{"formula": "Bi₃LiO₄At₂", "sg": "Amm2", "case": "(110) face, slab thickness = 4.0 Å", "xc": "r2SCAN+D3(BJ)", "EA [eV]": 3.07}
{"formula": "ferric vanadate", "sg": "Imma", "experiment": "FeVO4 (P-1): ordered moment = 4.51 μB (for Fe, the largest of three sites, along the ellipse's major axis, at 2 K, by neutron diffraction)", "xc": "DFT-r2SCAN", "maximum local spin moment [μ_B]": 3.970}
{"formula": "BTO", "sg": "C222₁", "experiment": "BaTiO3 (P4mm): formation enthalpy = -1659.8 kJ/mol (298 K)", "xc": "DFT-HSE06", "remark": "doubtful: it includes the strain energy of another functional's geometry", "enthalpy of formation [eV per atom]": -3.28}
{"formula": "IrFeLaSi₂", "sg": "I4̄m2", "case": "(100) face, slab thickness = 12.2 Å", "xc": "DFT-r2SCAN", "remark": "doubtful", "net spin moment [μB per atom]": 0.22}
{"formula": "BiInMg₂", "sg": "P4/mmm", "case": "Sb-on-Bi substitution, sublattice concentration 1/8", "xc": "DFT-PBEsol", "electronic density of states near the Fermi level (within about 0.4 eV) [states/eV per atom]": 0.389}
{"formula": "Y2Pt4InGa", "sg": "P-3m1", "case": "(10-10) surface, 11.5 Å film", "xc": "v2-sregTM", "electronic density of states near the Fermi level (within about 0.2 eV) [states/eV per atom]": 0.516}
{"formula": "NiPtO3", "sg": "R-3", "xc": "SevenNet-l3i5 (machine-learned potential)", "remark": "not the ground state; without LO-TO splitting", "ω_max(Γ) [1/cm]": 614}
{"formula": "ScZrTi2P2", "sg": "I4mm", "case": "As substituting for P (next to 4 Sc, 4 Ti and 1 Zr), 1 in 10", "xc": "r2SCAN+SOC", "electronic density of states near the Fermi level (within about 0.4 eV) [states/eV per atom]": 0.701}
{"formula": "CuCd2InS4", "sg": "I-42m", "xc": "PET-OMat-S (machine-learned potential)", "bulk modulus B [GPa]": 58}
{"formula": "AuLaAs", "sg": "P6₃/mmc", "case": "(112̄0) face, slab thickness = 6.6 Å", "xc": "DFT-r2SCAN", "WF [eV]": 3.63}
{"formula": "Ir₂VTe₃Se₃", "sg": "Cm", "xc": "SevenNet-0 (machine-learned potential)", "V/N [Å3/atom]": 22.6}
{"formula": "In₃Sc₂N₅", "sg": "R3m", "case": "(112̄0) face, slab thickness = 3.5 Å", "xc": "DFT-HSE06", "computed Eg [eV]": 2.24}
{"formula": "PtPd₃Co₈Ni₄", "sg": "P3m1", "xc": "PET-OMat-S (machine-learned potential)", "enthalpy of formation [eV per atom]": 0.04}
{"formula": "BaAgF6", "sg": "R-3m", "case": "(11-20) surface, 11.3 Å film", "xc": "BLYP", "γ_surf [J/m2]": 0.20}
{"formula": "Ni₆FeGe", "sg": "P4/mmm", "case": "neutral Ni vacancy (next to 2 Fe, 2 Ge and 8 Ni), 32-atom supercell, referenced to the pure elements", "xc": "MACE-MPA-0 (machine-learned potential)", "formation energy E_f [eV]": 1.43}
{"formula": "AgRu", "sg": "R-3m", "case": "(11-20) surface, 9.5 Å film", "xc": "DFT-r2SCAN", "avg. NN distance rNN [angstrom]": 2.622, "film thickness (nucleus to nucleus) [angstrom]": 8.527, "minimum distance between any two atoms [angstrom]": 2.460}